Simulation summary

Calculations on Sc₂GeSb₂Se₇ [P3̄m1, No. 164] with rev-vdW-DF2 yield a computed smallest valence-to-conduction band gap at the same k-point of 0.466 eV.

Calculations on MnCoNi6 [R-3m] with DFT-PBEsol yield a magnetization M of 1.00 μB/atom.

With SevenNet-l3i5+D3(BJ) (machine-learned potential), we obtain for ordered InSe₀.₅S₀.₅ [P6̄m2, No. 187] a lowest optical phonon frequency at Γ (imaginary shown as negative) of 18.98 cm^-1.

With DFT-r2SCAN, we obtain for SnHfO₄ [P2₁/c, No. 14] a formation energy of -2.87 eV/atom.

Calculations on CoPdNi2 [I4/mmm] with DFT-PBE yield a N(E) within ~0.2 eV of E_F of 1.339 states/eV per atom, an average electron speed at the Fermi level of 2.525 10⁵ m/s, an electron spin polarization in an energy window around E_F of -75.85 %, a max. atomic spin moment m_s of 1.868 μ_B, an isotropically averaged Drude plasma energy of 5.976 eV and an intraband plasma energy for polarisation parallel to the basal plane of 6.122 eV.

Calculations on InRbS₂ [I4/mcm, No. 140] with MACE-MPA-0 (machine-learned potential) yield a Hill-averaged shear modulus G_H of 11.69 GPa, an isotropic Young's modulus in the Voigt–Reuss–Hill (VRH) scheme of 29.77 GPa, a second-order elastic constant C11 of 38.11 GPa, a second-order elastic constant C12 of 11.95 GPa, a second-order elastic constant C13 of 4.42 GPa and a second-order elastic constant C33 of 87.84 GPa.

Experiment gives MoTe2 (P63/mmc) a volume of 24.96 Å³/atom (diffraction). Calculations on 1T-MoTe₂ with DFT (LDA) yield an average volume per atom of 24.7 Å³/atom.

With PBE0, we obtain for Pb2SnTiO6 [P4mm] a computed smallest valence-to-conduction band gap at the same k-point of 4.026 eV.

With DFT-r2SCAN, we obtain for SnZrMn₂O₆ [R3, No. 146] a max. atomic spin moment m_s of 4.488 μ_B.

Calculations on RuHfSr₃O₇ [I4mm, No. 107] with MACE-MPA-0 (machine-learned potential) yield a bulk modulus B_0 of 136 GPa.

In the lab, InS (Pnnm) shows a volume of 23.29 Å³/atom (diffraction). Calculations on InS [R3m] with PET-OMAD-S+D3(BJ) (machine-learned potential) yield an average volume per atom of 24.5 Å³/atom.

Experiment gives Ba2Sb (I4/mmm) a density of 5.23 g/cm³ (La2Sb type, X-ray diffraction) and a = 5.22, c = 18.46 Å (La2Sb type, X-ray diffraction). With DFT-PBEsol, we obtain for Ba2Sb [I4/mmm] a ρ of 5.268 g/cm3, an average nearest-neighbor distance of 3.531 angstrom, a lattice parameter a of 5.153 angstrom, a c lattice constant of 18.82 angstrom and an average distance from the Ba site to its first coordination shell of 3.886 angstrom.

Calculations on AgAu₅ [P2/m, No. 10] (+2.4% biaxial strain in the (001) plane, other dimensions held) with DFT-PBE yield an average nearest-neighbor distance of 2.930 angstrom, a shortest Ag nearest-neighbour distance of 2.926 angstrom and a maximum distance from Ag to its first-shell neighbors of 3.030 angstrom.

With DFT-PBE, we obtain for a free-standing 2D crystal of CdI₂ (+2.25% biaxial strain in its plane) a lowest optical phonon frequency at Γ (imaginary shown as negative) of 44.44 cm^-1.

With DFT-PBEsol, we obtain for Ti₂SrB₂O₇ [R32, No. 155] (-1.5% uniaxial strain along [11-20]) a max. atomic spin moment m_s of 0.874 μ_B, a strain energy of 0.758 meV atom⁻¹ and a σ_uniaxial (tensile > 0) of -0.916 GPa.

With MACE-MPA-0 (machine-learned potential), we obtain for hexagonal delafossite ScCuO₂ (on the lattice of CuInO2) (remark: without LO-TO splitting) a highest optical phonon frequency at Γ of 620 cm^-1.

Calculations on Al₂Cu₃Ni₃ [R3̄m, No. 166] with MACE-MPA-0 (machine-learned potential) (remark: without LO-TO splitting) yield a highest optical phonon frequency at Γ of 304 cm^-1.

With PBE+D2, we obtain for Si5Ge3 [P-43m] an average volume per atom of 20.6 Å³/atom.

With PBE+U, we obtain for CrNi₃Cs₂F₁₂ [R3̄m, No. 166] a magnetization M of 0.44 μB/atom.

Experiment gives Nb2CAl (P63/mmc) a density of 6.5 g/cm³ and a = 3.103, c = 13.83 Å. With DFT-r2SCAN, we obtain for Nb2CAl MAX phase [P63/mmc] a ρ of 6.412 g/cm3, an average nearest-neighbor distance of 2.355 angstrom, a lattice parameter a of 3.104 angstrom, a c lattice constant of 13.96 angstrom and an average distance from the Al site to its 6 nearest neighbors of 2.870 angstrom.

Calculations on AlSc₃LuN₅ [R3m, No. 160] with MACE-MPA-0 (machine-learned potential) yield a Hill-averaged shear modulus G_H of 145.1 GPa, an isotropic Young's modulus in the Voigt–Reuss–Hill (VRH) scheme of 352.2 GPa, a second-order elastic constant C11 of 402.5 GPa, a second-order elastic constant C12 of 116.8 GPa, a second-order elastic constant C13 of 87.40 GPa and a second-order elastic constant C33 of 456.1 GPa.

With DFT-PBE, we obtain for Cu₅Ni₃ [P2/m, No. 10] (-0.75% biaxial strain in the (010) plane) (remark: doubtful) a N(E) within ~0.2 eV of E_F of 0.849 states/eV per atom.

With DFT-PBEsol, we obtain for MoWRe₂O₁₂ [P4mm, No. 99] (-0.8% biaxial strain in the (001) plane) a N(E) within ~0.4 eV of E_F of 0.164 states/eV per atom and a mean biaxial stress (tension positive) of -4.361 GPa.

With DFT (LDA), we obtain for GeSnSSe [R3m, No. 160] (+1% biaxial strain in the (0001) plane) a strain energy of 1.344 meV atom⁻¹ and a mean biaxial stress (tension positive) of 0.956 GPa.